DFT results

With PBE, we obtain for orthorhombic CoNi3Si8 (space group Cmmm, No. 65) an average DOS within approximately ±0.4 eV of the Fermi level of 0.213 states/eV per atom.
With r²SCAN, we obtain for Ni2GeNb (space group Pmmn) an average DOS within approximately ±0.2 eV of the Fermi level of 0.879 states/eV per atom.
With PBE, we obtain for monoclinic TiNbMo2 (space group C2/m, No. 12) (+4.5% shear strain between [001] and [010]) (remark: without LO-TO splitting) a highest Γ-point phonon frequency of 253 cm⁻¹.
With PBEsol, we obtain for tetragonal BaNi2As2 (space group I4/mmm, No. 139) (at 1.5 GPa) a theoretical band gap E_g of 0.00 eV. Measurements on BaNi2As2 (I4/mmm) at ambient pressure find a band gap of 0 eV (metallic, no gap).
With PBEsol, we obtain for tetragonal BaTiO3 (space group P4mm, No. 99) (remark: doubtful) an orientationally averaged effective hole mass (harmonic average) of 1.172 mₑ.
With PBEsol, we obtain for B32 NaTl (+2% biaxial strain in the (110) plane) a theoretical band gap E_g of 0.00 eV.
With PBE, we obtain for Ge5Si3 (space group P3m1) a unit cell dimension a of 3.987 Å, a c of 13.07 Å, a density of 4.128 g/cm3 and an average nearest-neighbor distance of 2.423 Å.
With PBEsol, we obtain for trigonal ordered Ge0.25Si0.75O2 (space group P3m1, No. 156) an electron effective mass m* of 0.58 mₑ.
Calculations on orthorhombic VTaO2Se2 (space group Cmmm, No. 65) with PBEsol yield a volume per atom of 15.4 Å³/atom.
Calculations on Pt4SSeTe6 (space group P3m1) with optB88-vdW (remark: doubtful: it includes the strain energy of another functional's geometry) yield a heat of formation of -0.02 eV atom⁻¹.
Calculations on monoclinic TiSi2N4 (space group Pm, No. 6) (at 10 GPa) with PBEsol yield a volume per atom of 10.7 Å³/atom.
Calculations on zinc-blende InN with HSEsol yield a theoretical band gap E_g of 0.31 eV. Experiment gives InN (F-43m) a band gap of 0.61 eV (zincblende, direct).
With PBEsol, we obtain for hexagonal ordered W0.5Mo0.5Co3 (space group P-6m2, No. 187) (-0.5% biaxial strain in the (0001) plane) a strain perpendicular to the (0001) plane of 0.302 %.
Calculations on rhombohedral Y3LuO6 (space group R3, No. 146) (+1.2% biaxial strain in the (0001) plane) with PBE yield a volume per atom of 14.6 Å³/atom.
With LDA, we obtain for tetragonal PbTiO3 (space group P4mm) a theoretical band gap E_g of 1.87 eV.
With PBEsol, we obtain for ZnSiO3 (space group R32) (+1.5% uniaxial strain along [11-20]) a mean lateral strain ε_lat of -0.506 %.